Computed values

With DFT (PBEsol), we obtain for rutile NbO2 (P42/mnm) (on the lattice of MoO2) a mean distance to the nearest neighbour of 1.979 Å and a mean distance from the Nb site to its 6 nearest neighbours of 2.018 Å.
Calculations on Mg$_{2}$GeO$_{4}$ (Imma) (+2% uniaxial strain along [001], other dimensions held) with r²SCAN+D3(BJ) yield an energy relative to the unstrained cell of 3.055 meV/atom and a uniaxial stress, positive in tension of 4.713 GPa.
Calculations on La2MgScNi4Ga4 (C2/m) with DFT (PBEsol) yield a formation energy of -0.54 eV per atom.
Calculations on Ga$_{2}$InN$_{2}$As (Imm2) with MS-PBEl yield a volume of 16.3 Å³ per atom.
With r2SCAN meta-GGA, we obtain for ordered IrPTe$_{0.75}$S$_{0.25}$ (R3) a calculated band gap of 1.18 eV.
With B1WC, we obtain for ordered Si$_{0.5}$Sn$_{0.5}$ (P$\bar{6}$m2) a calculated smallest direct gap of 0.839 eV.
Calculations on ZrNa$_{2}$Rb$_{2}$S$_{3}$Se (P1) with r2SCAN meta-GGA yield a lowest optical phonon at the zone centre (negative if imaginary) of 42.07 cm⁻¹, a mean electronic relative permittivity of 2.957 and a long-wavelength refractive index (mean over directions) of 1.720.
Calculations on MgBiSbF8 (Cm) with r²SCAN+D3(BJ) yield a volume of 14.0 Å³ per atom.
With PET-MAD-S 1.6 (machine-learned potential), we obtain for ordered SrMgAgSi$_{1.5}$Ge$_{0.5}$ (C2) a lowest optical phonon at the zone centre (negative if imaginary) of 80.82 cm⁻¹.
Calculations on Mg2Hg3S4Se (R3m) with PET-OMAD-S (machine-learned potential) yield an elastic constant C44 of 13.11 GPa, a Poisson's ratio (Hill average) of 0.377, a longitudinal speed of sound in a polycrystal of 3.614 km/s, a transverse speed of sound in a polycrystal of 1.604 km/s and an elastic Debye temperature of 184.8 K.
With r2SCAN meta-GGA, we obtain for CuAu-I ordered InGaAs2 (P-4m2) (+2% uniaxial strain along [001]) a lattice constant a of 4.128 Å, a lattice constant c of 6.036 Å, a density of 5.398 g/cm³, a mean distance to the nearest neighbour of 2.524 Å, a shortest distance from In to its first shell of neighbours of 2.629 Å and a longest distance from In to its first shell of neighbours of 2.629 Å.
Calculations on SiO$_{2}$ (P2$_{1}$/c) with r²SCAN+D4 yield a mean electronic relative permittivity of 2.200 and a long-wavelength refractive index (mean over directions) of 1.483. When SiO2 (amorphous) is measured, the electronic permittivity is 2.25. When SiO2 (quartz) is measured, the refractive index is 1.544 (at 589 nm, single tabulated index).
With r²SCAN+rVV10, we obtain for ScGe$_{2}$SbSe$_{2}$S$_{3}$ (Cm) a formation energy of -0.75 eV per atom.
With HSE06 hybrid DFT, we obtain for ordered Mg$_{0.5}$Zn$_{0.5}$O (P3m1) (+4.5% uniaxial strain along [0001], other dimensions held) a calculated smallest direct gap of 3.311 eV. In experiments on Mg0.5Zn0.5O (alloy, P63mc), the band gap is 4.5 eV (film).
Calculations on SnPb$_{2}$MgS$_{4}$ (P2/m) with r2SCAN meta-GGA yield a lowest optical phonon at the zone centre (negative if imaginary) of 30.94 cm⁻¹.
With DSH, we obtain for NbVO5 (Pmn21) (+0.8% biaxial strain in the (001) plane) a calculated smallest direct gap of 4.747 eV.